Simulation summary

1. A15 trivanadium silicide, +2% (001) biaxial strain: PW91 density of states within about 0.2 eV of the Fermi level 1.408 states/eV per atom
2. trigonal selenium: r2SCAN calculated smallest direct gap 1.283 eV [measured: smallest direct gap 1.95 eV (at an unstated temperature)]
3. InAl3P2As2 (P3m1), on the lattice of GaAl3P2As2: optB88-vdW calculated band gap 0.84 eV
4. RuCoNiSi6 (P3m1), -2.25% uniaxial strain along [0001], other dimensions held: PBE calculated band gap 0.00 eV
5. Mg4SSeTe2 (Amm2): LDA formation energy -1.02 eV per atom
6. Nb4AsP3 (C2, #5), uniaxially strained by -2.4% along [010]: PBE (remark: doubtful) density of states within about 0.2 eV of the Fermi level 0.120 states/eV per atom
7. Pt3NiV2Si2 (Pm, #6): PBEsol (remark: doubtful: it includes the strain energy of another functional's geometry) formation energy -0.51 eV per atom
8. CuAu-ordered AlGaAs2, +1.5% (110) biaxial strain: PBE (remark: doubtful) static dielectric constant 15.0
9. defect chalcopyrite ZnGa2S4 (I-4): PBEsol lowest optical phonon at the zone centre (negative if imaginary) 104.3 cm⁻¹, mean electronic relative permittivity 6.254, long-wavelength refractive index (mean over directions) 2.501, birefringence (extraordinary less ordinary index) 0.024
10. GaIn6P7 (R3m, #160), -0.8% (0001) biaxial strain: PET-OMat-S (machine-learned potential) energy relative to the unstrained cell 1.293 meV/atom, mean in-plane stress, positive in tension -1.044 GPa
11. inverse perovskite Ti3InN: SevenNet-0+D3(BJ) (machine-learned potential) (remark: without LO-TO splitting) highest zone-center phonon frequency 338 cm⁻¹
12. TaSbO5 (Cmcm, #63): r2SCAN (remark: doubtful: it includes the strain energy of another functional's geometry) formation energy -2.25 eV per atom
13. rhombohedral perovskite potassium niobate, +0.8% (0001) biaxial strain: WC mean electron effective mass 1.11 electron masses
14. cesium hexafluoroantimonate (R-3, #148): PBEsol (remark: without LO-TO splitting) highest zone-center phonon frequency 631 cm⁻¹
15. Ga6Al2P7As (P3m1, #156): PET-OMAD-S (machine-learned potential) formation energy -0.42 eV per atom
16. Li2AuGe (F-43m, #216), under 4.5 GPa pressure: PBEsol volume 13.7 Å³ per atom [measured: Li2AuGe (F-43m) at ambient pressure: volume 14.68 Å³/atom (diffraction)]
17. ZnSnO2 (P4mm, #99): rVV10 density 5.160 g/cm³, mean distance to the nearest neighbour 2.091 Å, lattice constant a 3.920 Å, lattice constant c 4.526 Å, mean distance from the Zn site to its 4 nearest neighbours 2.035 Å
18. NaLiC2 (Imm2, #44), (010)-plane biaxial strain: +3%, cell clamped out of plane: PBE (remark: doubtful) hole mass (harmonic mean over directions) 2.051 m_e
19. Pb4HgS4Se (Cm, #8): WC (remark: doubtful) hole mass (harmonic mean over directions) 0.434 m_e
20. Ga2PAs (P3m1): HSE06 calculated band gap 1.88 eV [measured: Ga2PAs (alloy, F-43m): band gap 2.0 eV (300 K)]
21. NaLiNb2O6 (R3, #146), uniaxially strained by +3% along [0001]: PBE lattice constant a 5.360 Å, lattice constant c 14.42 Å, density 4.328 g/cm³, mean distance to the nearest neighbour 1.954 Å, shortest distance from O to its first shell of neighbours 1.879 Å, longest distance from O to its first shell of neighbours 1.880 Å
22. SnWO5 (I4mm, #107): CHGNet 0.3.0 (machine-learned potential) volume 19.1 Å³ per atom
23. Sn2Ge3SiN8 (C2), +1.2% biaxial strain in the (001) plane: MACE-MPA-0+D3(BJ) (machine-learned potential) energy relative to the unstrained cell 3.563 meV/atom, mean in-plane stress, positive in tension 3.779 GPa
24. Cr2O3S3 (Cmm2, #35): LDA (remark: doubtful) density of states within about 0.2 eV of the Fermi level 0.318 states/eV per atom, spin polarisation near the Fermi level -8.15 %